Calculated properties

CsRbS in P42/mmc, No. 131 / GAM / volume: 44.4 Å³ per atom
Y2PdZnAl4 in Amm2 / DFT (r2SCAN) / volume: 18.8 Å³ per atom
Nb4Rh4Bi3Sb in P-43m, No. 215 / DFT (LDA) (remark: doubtful) / volume: 20.1 Å³ per atom
α-titanium in P63/mmc, No. 194 / HSE12 / volume: 17.1 Å³ per atom [lab value: volume = 17.64 Å³/atom (diffraction)]
S in Cmcm, at 2 GPa / SCAN+rVV10 / volume: 21.7 Å³ per atom [lab value: S (Fddd) at ambient pressure: volume = 25.32 Å³/atom (diffraction)]
ZrAuLi2 in Pmm2 / WC / volume: 18.0 Å³ per atom
Ca3GaO in Pm-3m, No. 221 / WC / volume: 21.3 Å³ per atom
Li2ZnThTe4 in P2/m / SCAN+rVV10 / volume: 27.8 Å³ per atom